First-principles data

In experiments on SiO2 (α-tridymite), the formation enthalpy is -909.06 kJ/mol (298 K). PBE+D3 predicts that high quartz (SiO₂) (remark: doubtful: it includes the strain energy of another functional's geometry) has a ΔHf of -2.83 eV per atom. DFT (PBEsol) gives Na₆S₅O (space group P3) an a-axis length of 7.479 Å and a cell parameter along the c axis of 5.311 Å. DFT (r2SCAN) predicts that lanthanum manganese iridium germanide (La₂Mn₃Ir₃Ge₄) (space group P2/m) has a density of states within about 0.4 eV of the Fermi energy of 0.535 states/eV per atom, a spin polarisation of the electronic states near the Fermi level of -16.86 % and a largest atomic spin magnetic moment of 3.213 μB. As measured, the (110) surface of ZnSe (F-43m) has an ionisation energy of 6.82 eV ((110) face, photothreshold). DFT (PBEsol) gives the (110) facet of sphalerite ZnSe (12.0 Å film) an ionization energy of 5.66 eV. DFT (PBEsol) predicts that hexagonal perovskite RbNiCl₃ has a ΔHf of -1.22 eV per atom. DFT (r2SCAN) gives the (112̄0) facet of magnesium zinc oxide (MgZnO₂) (space group R3m) (8.2 Å film) an electron affinity (EA) of 3.42 eV. rev-vdW-DF2 gives a (001)-oriented slab of lead sulfide (PbS) (about 12 Å thick, with Hg for the outermost Pb) a density of states within about 0.2 eV of the Fermi energy of 0.442 states/eV per atom. Measurements on ZrNBr (Pmmn) find a volume of 21.37 Å³/atom (diffraction). DFT-LDA gives ZrNBr (space group Pmmn) a cell volume per atom of 20.5 Å³ per atom. vdW-DF-cx predicts that Ba₃NP (space group Pm3̄m) has a cell volume per atom of 30.2 Å³ per atom. DFT (PBE) predicts that the (112̄0) facet of rubidium yttrium sulfide (RbYS₂) (space group R3̄m) (4.1 Å film) has a surface energy σ of 0.41 J/m2. Experiment gives undoped GaSe (R3m) a band gap of 2.0 eV. PBE+D3(BJ) predicts that a neutral selenium-on-gallium antisite (Se_{Ga}) (site 2 of 2) in γ-GaSe (space group R3m) (under -1% of biaxial strain in the (0001) plane, 28-atom cell) has a calculated largest energy gap near the Fermi level of 0.770 eV and a calculated energy separation between the highest filled and lowest empty states of 0.000 eV. MACE-MPA-0 (machine-learned potential) predicts that NaSbSeTe (space group R3m) has a ΔHf of -0.56 eV per atom.